Simulation summary

CoPt [P-3m1], +0.5% biaxial strain in the (0001) plane | DFT-PBEsol | net moment: 1.1 μB per atom [experiment: unstrained CoPt (tetragonal, P4/mmm): saturation moment per atom 1.18 μB]
Mn2Co2Pd2GaAl [P-4m2] | DFT-r2SCAN | energy of formation: -0.5 eV per atom
C6H2B2Cl2O4 [P-1], at 4 GPa | HSE06+D3(BJ) (remark: without LO-TO splitting) | top optical phonon: 3323 cm⁻¹
Zr2CoNi3Ge3 (zirconium cobalt nickel germanide) [Amm2], -1% biaxial strain in the (001) plane | PET-OMat-S (machine-learned potential) | energy relative to the unstrained cell: 2.691 meV/atom | mean in-plane stress, positive in tension: -2.984 GPa
Sc3Co2Ag3 intermetallic [P-62m] | DFT-HSE06 | volume: 17 Å³ per atom
Sc3FeO6 [Cmc21], spins alternating (001) planes | WC | largest spin moment on one atom: 3.861 μB
NaAuSe [Cmcm] | DFT-r2SCAN (remark: doubtful) | mean electron mass: 0.43 electron masses
ZnY2GeN4 [I-42m] | DFT-PBEsol | bulk modulus: 127 GPa
WC [P4/nmm], +1.5% biaxial strain in the (100) plane | MN15-L | density of states within about 0.2 eV of the Fermi level: 0.460 states/eV per atom | mean Fermi velocity: 7.483 10⁵ m/s
LiVTe2 [P-6m2] | MGGAC | calculated band gap: 0.0 eV
CdCo3V4O12 (cadmium cobalt vanadium oxide) [Im-3] | PET-OMat-S (machine-learned potential) | volume: 10 Å³ per atom
hexagonal Laves phase YOs2, +2.4% biaxial strain in the (0001) plane | PET-OMAD-S (machine-learned potential) | volume: 18 Å³ per atom
BaPbTa2O6 (barium lead tantalum oxide) [P4/mmm], -2% biaxial strain in the (001) plane | MS2 | density of states within about 0.2 eV of the Fermi level: 0.321 states/eV per atom
LiAg2VS3Se [Cm] | DFT-r2SCAN | elastic Debye temperature: 167.0 K
BaBi2Al2O7 (barium bismuth aluminum oxide) [R32], -1% uniaxial strain along [0001] | DFT-PBEsol | volume: 17 Å³ per atom
C12H16CdN2Se8 [C2/m] | r²SCAN+D3(BJ)-ATM | mean electron mass: 1.34 electron masses
VSnPtS6 (vanadium tin platinum sulfide) [P3m1] | rev-vdW-DF2 | largest spin moment on one atom: 1.191 μB
BaCaIr3Rh intermetallic [R-3m] | DFT-PBEsol | volume: 19 Å³ per atom
La2OsIrSi4 [Amm2] | DFT-PBEsol | calculated band gap: 0.0 eV
MgB2Se4 [I4/m] | DFT-PBEsol | static permittivity: 12
Pb2STe [R3m], +0.5% biaxial strain in the (0001) plane | DFT-r2SCAN | strain normal to the (0001) plane: -0.528 %
InGa3Sb3As [R3m] | DFT-r2SCAN | energy of formation: -0.3 eV per atom
FrCs2Ag3Sb2 [R-3m] | DFT-PBEsol | mean electron mass: 0.38 electron masses
Mg2In2S3Te2 [P-3m1] | r²SCAN+D3(BJ) | energy of formation: -1.0 eV per atom
UAu2 [P6/mmm] | DFT-HSE06 (remark: not the ground state; doubtful: it relaxed to a cell whose proportions differ from the given one's by over 8%) | volume: 21 Å³ per atom [experiment: volume 20.31 Å³/atom (diffraction)]
SrSnO3 (strontium stannate) [Imma], -2% biaxial strain in the (100) plane | DFT-HSE06 | onset of strong absorption (10 per μm): 5.291 eV | reflectance at 589 nm: 9.279 % | refractive index at 589 nm: 1.876 | extinction coefficient at 589 nm: 0.000 | refractive index at 193 nm: 2.076 | extinction coefficient at 193 nm: 0.223
Ag3ClI2 [Imm2] | DFT-PBEsol | density: 5.498 g/cm³ | mean distance to the nearest neighbour: 2.648 Å | lattice constant a: 4.471 Å | lattice constant b: 13.41 Å | lattice constant c: 6.174 Å | mean distance from the Ag site to its first shell of neighbours: 2.585 Å
NbAl2Co intermetallic [I4/mmm], no spin | DFT-PBEsol | volume: 14 Å³ per atom
Ti4Ru3Cu intermetallic [C2/m] | DFT-r2SCAN | density: 8.028 g/cm³ | mean distance to the nearest neighbour: 2.643 Å | lattice constant a: 8.688 Å | lattice constant b: 6.125 Å | lattice constant c: 9.700 Å | β of the conventional cell: 116.5 °
TiW3S6Se2 [R-3m] | r²SCAN+rVV10 | density of states within about 0.4 eV of the Fermi level: 0.514 states/eV per atom
L10-ordered MnGa, +2% uniaxial strain along [110] | DFT-r2SCAN (remark: not the ground state) | net moment: 0.0 μB per atom
CdHgS2 (cadmium mercury sulfide) [R3m] | DFT-HSE06 | calculated smallest direct gap: 1.082 eV